DFT (PBE) gives an isolated sheet of carbon (-1.5% equibiaxial in-plane strain) (remark: doubtful) a work function of 4.40 eV.

PET-OMAD-S (machine-learned potential) predicts that wurtzite GaN in P63mc (at 12 GPa) has a volume of 10.7 Å³/atom. When GaN (P63mc) at ambient pressure is measured, the volume is 11.52 Å³/atom (diffraction).

PET-OMat-S (machine-learned potential) predicts that the cadmium zinc selenide CdZnSe2 in R3m, rhombohedral has a shear modulus (Hill average) of 20.25 GPa, a Young's modulus (Hill average) of 53.31 GPa, an elastic constant C11 of 77.90 GPa, an elastic constant C12 of 33.52 GPa, an elastic constant C13 of 30.04 GPa and an elastic constant C33 of 92.34 GPa.

PET-OMat-S (machine-learned potential) gives the hafnium nickel silicide HfNiSi2 in Pmma, orthorhombic a volume of 15.0 Å³/atom.